crystal & symmetry & system & method & remark & result & experimental value \\
\hline
TiReFeCo & P4mm & - & LDA & doubtful & net moment 0.47 μB per atom & - \\
TaVO$_{5}$ & I4mm & at a pressure of 4 GPa & PBEsol & - & lattice constant a 5.074 Å; lattice constant c 8.987 Å; density 4.476 g/cm³; mean distance to the nearest neighbour 1.782 Å & - \\
vacancy-ordered double perovskite rubidium hexabromostannate & Fm$\bar{3}$m & (001) biaxial strain, ε = -2.25% & r2SCAN & - & energy relative to the unstrained cell 2.576 meV/atom; mean in-plane stress, positive in tension -0.541 GPa & - \\
Ta2CrV2N5 & P3m1 & -0.5% uniaxial strain along [0001] & PBEsol & - & lattice constant a 2.817 Å; lattice constant c 13.44 Å; density 10.53 g/cm³; mean distance to the nearest neighbour 2.086 Å; shortest distance from N to its first shell of neighbours 2.047 Å; longest distance from N to its first shell of neighbours 2.184 Å & - \\
alpha-mercuric sulfide & - & (0001) biaxial strain, ε = -3% & PBE+D3(BJ) & doubtful & mean electron mass 0.70 electron masses & unstrained HgS (sphalerite, F-43m): electron mass 0.045 m_e \\
tungsten disulphide (WS$_{2}$) & P6$_{3}$/mmc & +3% [11$\bar{2}$0] uniaxial strain & PBE+D3(BJ) & - & volume 17.8 Å³ per atom & unstrained WS2 (P63/mmc): volume 17.68 Å³/atom (diffraction) \\
KInTi$_{2}$O$_{6}$ & I$\bar{4}$2m & at a pressure of 4 GPa & LAK & - & volume 11.4 Å³ per atom & - \\
Ba$_{2}$TiRuO$_{6}$ & P4/mmm & - & PBEsol & - & lattice constant a 3.950 Å; lattice constant c 7.983 Å; density 6.925 g/cm³; mean distance to the nearest neighbour 2.136 Å & - \\
CoCuAl$_{2}$ & P4/mmm & - & EAM (force field) & without LO-TO splitting & top optical phonon 332 cm⁻¹ & - \\
FeNi3GaAl3 & P4mm & - & LDA & - & volume 11.4 Å³ per atom & - \\
barium calcium tungstate (Ba$_{2}$CaWO$_{6}$) & I4/m & - & HSE06@PBE & - & calculated smallest direct gap 4.758 eV & optical gap 3.6 eV (at room temperature, from the onset of optical absorption) \\
KLaNb$_{2}$O$_{6}$ & P4/mmm & - & MACE-MPA-0 (machine-learned potential) & - & volume 13.5 Å³ per atom & - \\
Co4NiAl5 & P4/m & -3.6% biaxial strain in the (001) plane & PBEsol & - & net moment 0.00 μB per atom & - \\
Si$_{3}$CO$_{8}$ & C2 & - & PBE & - & transverse speed of sound in a polycrystal 4.474 km/s; elastic Debye temperature 626.5 K & - \\
zirconium(IV) sulfide (ZrS$_{2}$) & - & free-standing 2D crystal & HSEsol & - & calculated smallest direct gap 2.558 eV & - \\
Ti$_{3}$GeO$_{8}$ & Cm & - & GFN1-xTB (tight binding) & doubtful: it relaxed to a cell whose proportions differ from the given one's by over 8% & hole mass (harmonic mean over directions) 1.157 m_e & - \\
t-zirconium oxide & - & - & LDA (VWN) & - & calculated smallest direct gap 4.063 eV & ZrO2 (tetragonal, P42/nmc): smallest direct gap 5.87 eV (film, nanostructure, 5 nm layers in Al2O3 nanolaminate, Al2O3 absorption subtracted, optical transmission and reflection) \\
ordered Si$_{2.5}$Ge$_{0.5}$N$_{4}$ & Pm & - & PBEsol & - & hole mass (harmonic mean over directions) 1.064 m_e & - \\
BaSnP$_{2}$O$_{8}$ & P$\bar{3}$m1 & - & HSE06@PBE & - & calculated band gap 5.35 eV & BaSnP2O8 (C2/m): optical gap 3.65 eV (UV absorption edge, UV-Vis absorption) \\
In$_{5}$GaTe$_{6}$ & - & free-standing 2D crystal & r2SCAN+rVV10 & - & electron affinity 3.77 eV & - \\
CoMnTe2 & P-3m1 & - & PET-OMat-S (machine-learned potential) & - & elastic constant C44 35.42 GPa; Poisson's ratio (Hill average) 0.258; longitudinal speed of sound in a polycrystal 3.429 km/s; transverse speed of sound in a polycrystal 1.960 km/s; elastic Debye temperature 239.0 K & - \\
Li$_{2}$PbGeSe$_{4}$ & I$\bar{4}$ & - & PBEsol & - & volume 27.3 Å³ per atom & - \\
Ga2PAs & P3m1 & +0.8% biaxial strain in the (0001) plane & PBEsol & - & volume 21.6 Å³ per atom & - \\
PdSe2O5 & C2/c & -2% biaxial strain in the (010) plane & rev-vdW-DF2 & - & lattice constant a 11.88 Å; lattice constant b 5.732 Å; lattice constant c 6.943 Å; density 5.076 g/cm³; mean distance to the nearest neighbour 1.775 Å; shortest distance from Se to its first shell of neighbours 1.717 Å & PdSe2O5 (C2/c): a = 12.198, b = 5.55, c = 7.2 Å (193 K, X-ray diffraction, on the paper's own axes) \\
YbNb2O6 & P4/mmm & - & PBEsol & - & volume 13.1 Å³ per atom & - \\
Hg$_{3}$SeTe$_{2}$ & P3m1 & cell parameters taken from Cd$_{3}$SeTe$_{2}$ & PET-OMAD-S (machine-learned potential) & without LO-TO splitting & top optical phonon 163 cm⁻¹ & - \\
ordered Sn$_{0.5}$Ge$_{0.5}$O$_{2}$ & Cmmm & - & PBE & - & lowest optical phonon at the zone centre (negative if imaginary) 117.4 cm⁻¹ & - \\
Al$_{3}$PAs$_{2}$ & P3m1 & - & PET-MAD-S 1.6 (machine-learned potential) & - & elastic constant C44 36.91 GPa; Poisson's ratio (Hill average) 0.254; Vickers hardness (empirical estimate) 6.347 GPa; longitudinal speed of sound in a polycrystal 6.236 km/s; transverse speed of sound in a polycrystal 3.581 km/s; elastic Debye temperature 422.0 K & - \\
ordered HgSe$_{0.5}$Te$_{0.5}$ & P3m1 & -1.2% [11$\bar{2}$0] uniaxial strain & PET-OMAD-S (machine-learned potential) & - & volume 31.6 Å³ per atom & - \\
double perovskite Ba2ScNbO6 & Fm-3m & -0.8% biaxial strain in the (001) plane & HSE06 & - & calculated band gap 4.23 eV & - \\
AlB2-type scandium diboride & - & at a pressure of 12 GPa & PBE & - & density of states within about 0.2 eV of the Fermi level 0.298 states/eV per atom; mean Fermi velocity 6.128 10⁵ m/s; Drude plasma energy (mean over directions) 5.718 eV; Drude plasma energy (in the basal plane) 5.863 eV; Drude plasma energy (along c) 5.415 eV; resistivity times mean free path, ρλ (mean over directions) 9.649 10⁻¹⁶ Ω m² & - \\
La$_{4}$Mn$_{3}$NiSi$_{4}$ & Pmm2 & - & MACE-MPA-0 (machine-learned potential) & - & energy of formation -0.58 eV per atom & - \\